DFT results

ZrSi$_{4}$C$_{5}$ (space group No. 156) | PBEsol | crystallographic density D$_{x}$: 3.835 g/cm3 | average distance from each atom to its closest neighbor: 1.920 angstrom | lattice parameter a: 3.154 angstrom | lattice constant c: 13.25 angstrom | ⟨d⟩ from the Zr site to its 4 NNs: 2.123 angstrom
Sn$_{2}$Li$_{7}$ (space group No. 65) | PET-OMAD-S (machine-learned potential) | formation energy per atom: -0.4 eV per atom [observed: formation enthalpy -366.3 kJ/mol (powder, 298 K)]
VSe$_{2}$ (space group No. 166), in the TaSe$_{2}$ lattice | PBE+D3(BJ) | magnetic moment per atom: 0.3 μ_B/atom
Pt3NiSi4 (space group Pm), +2% biaxial strain in the (001) plane | PBE | mean atomic volume: 15 A^3/atom
Sr2HfPbO6 (space group Amm2) | MACE-MPA-0 (machine-learned potential) | mean atomic volume: 15 A^3/atom
LaLuO3 (space group Pnma) | HSE06@PBE | calculated electronic band gap: 7.3 eV [observed: optical gap 5.6 eV (perovskite)]
PbAuYMg (space group No. 216), under biaxial strain of +1% in the (001) plane | AM05 | average in-plane stress (tensile positive): 0.511 GPa
SiPb (space group No. 216) | PW91 | mean atomic volume: 31 A^3/atom
Si$_{6}$C$_{5}$Ge (space group No. 8), pressure: 12 GPa | revTPSS | density of states within about 0.4 eV of the Fermi energy: 0.089 states/eV per atom
cubic NbKO$_{3}$ | r2SCAN+D3(BJ)-ATM | mean atomic volume: 13 A^3/atom [observed: NbKO3 (P4mm): volume 12.98 Å³/atom (diffraction)]
InGaZnO4 (space group R3m), -1% biaxial strain in the (0001) plane | PBEsol | strain perpendicular to the (0001) plane: 0.963 %
TiZrHfN$_{3}$ (space group No. 156), under biaxial strain of -3% in the (0001) plane | PBEsol | strain energy: 30.46 meV/atom | average in-plane stress (tensile positive): -15.61 GPa
Pb$_{3}$Mg$_{2}$Se$_{5}$ (space group No. 139), ε = +1.6% along [100], all other strain components zero | PBE | electron band mass: 0.22 m_0
Al4P3 (space group R-3m) | rev-vdW-DF2 | mean atomic volume: 17 A^3/atom
Hg$_{3}$CdS$_{3}$Se (space group No. 38) | Stillinger-Weber (force field) | minimum optical phonon frequency ω$_{min}$ at the Γ point (imaginary modes negative): 57.98 cm-1
In3SbAs2 (space group P3m1) | PBE0 (remark: doubtful: differences from other cells or methods may come from unequal k-meshes, smearings or other settings) | calculated electronic band gap: 0.6 eV
Li$_{3}$AsO$_{4}$ (space group No. 31) | PET-OMAD-S (machine-learned potential) | mean atomic volume: 11 A^3/atom
Ruddlesden-Popper Sr2SnO4 (space group I4/mmm), -1.2% biaxial strain in the (100) plane | PBE | hole eff. mass (directional harmonic avg.): 1.391 m_0 | strain energy: 3.484 meV/atom | average in-plane stress (tensile positive): -3.027 GPa
D022 Al$_{3}$Ta | r2SCAN | mean atomic volume: 16 A^3/atom [observed: volume 15.75 Å³/atom (293 K, diffraction)]
GaAl2P3 (space group P3m1) | PBE | minimum optical phonon frequency ω$_{min}$ at the Γ point (imaginary modes negative): 85.70 cm-1 | average electronic part of the relative permittivity: 8.926
GeSi$_{5}$ (space group No. 156), under biaxial strain of -2% in the (0001) plane | optB86b-vdW | calculated electronic band gap: 0.3 eV
Ga$_{2}$InBN$_{4}$ (space group No. 8) | r2SCAN | calculated electronic band gap: 1.6 eV
HfSiC$_{2}$ (space group No. 156) | PBE | minimum optical phonon frequency ω$_{min}$ at the Γ point (imaginary modes negative): 31.85 cm-1
CuMnB$_{8}$ (space group No. 12) | PBEsol | magnetic moment per atom: 0.0 μ_B/atom
Cu$_{3}$Ru (space group No. 123), sheared by +3% between the [110] and [001] axes | PBE | calculated electronic band gap: 0.0 eV
AlTi (space group No. 187), under biaxial strain of -1% in the (0001) plane | PBE | mean atomic volume: 16 A^3/atom
Cd$_{3}$SSe$_{2}$ (space group No. 146) | PBEsol | electron band mass: 0.07 m_0
CrPbSi (space group No. 5) | SevenNet-l3i5 (machine-learned potential) | formation energy per atom: 0.3 eV per atom
BaSi$_{2}$ (space group No. 191), pressure: 1 GPa | SevenNet-0 (machine-learned potential) | minimum optical phonon frequency ω$_{min}$ at the Γ point (imaginary modes negative): -37.60 cm-1
cubic perovskite TiSrO$_{3}$, uniaxial strain ∥ [110]: -1.2% | MACE-MPA-0 (machine-learned potential) | strain energy: 1.519 meV/atom | uniaxial stress (tension positive): -3.312 GPa
Mg$_{2}$PCl (space group No. 160), under biaxial strain of +1.2% in the (0001) plane | PBE | mean atomic volume: 26 A^3/atom
InCuO$_{2}$ (space group No. 99), pressure: 8 GPa | PBE | density of states within about 0.2 eV of the Fermi energy: 0.278 states/eV per atom